Computed values

[r2SCAN] InGaNAs [Cm, no. 8]: calculated energy band gap = 0.00 eV
[PBE+D3(BJ)] SiS2 [P21/c] (remark: without LO-TO splitting): highest phonon wavenumber at q = 0 (without LO–TO splitting) = 591 cm⁻¹; vs experiment: SiS2 (bulk chain structure of edge-sharing tetrahedra, Ibam): highest zone-centre phonon = 630 cm⁻¹ (Raman)
[PBE] cesium lanthanum sulfide (CsLaS2) [R-3m, no. 166], (0001) plane strained biaxially by +3% (remark: without LO-TO splitting): highest phonon wavenumber at q = 0 (without LO–TO splitting) = 226 cm⁻¹
[HSEsol] NaH6SeO6F [R3, no. 146]: calculated direct gap E_g,dir = 5.329 eV
[PBEsol] Ba3ZrHf2O9 [P4/mmm], +0.5% biaxial strain in the (001) plane (remark: doubtful): hole conductivity effective mass (directional harmonic mean) = 1.211 m_e
[SevenNet-0 (machine-learned potential)] NaReS4 [I41/amd] (remark: doubtful: it relaxed to a cell whose proportions differ from the given one's by over 8%): E_f = -0.31 eV per atom
[rigid-ion Morse (force field)] magnesium zinc oxide (MgZnO2) [R3m, no. 160], under uniaxial strain of +2.4% in the [11-20] direction, other dimensions fixed: E_strained − E_unstrained = 4.203 meV/atom, uniaxial normal stress (compression negative) = 4.627 GPa
[HSEsol] Sn2Ge2SSe3, isolated sheet, isotropic in-plane strain of +0.5% (remark: doubtful): E_vac − E_CBM = 3.17 eV
[WC] tin tungsten oxide (SnWO5) [Cm, no. 8] (remark: doubtful): hole conductivity effective mass (directional harmonic mean) = 5.834 m_e
[PBE] LaTiNO2 [Pmma, no. 51]: calculated direct gap E_g,dir = 0.848 eV
[PBE] epsilon-iron monosilicide, pressure: 4 GPa: volume per atom = 10.9 Å^3/atom
[PBEsol] In7P6As [R3m]: volume per atom = 25.8 Å^3/atom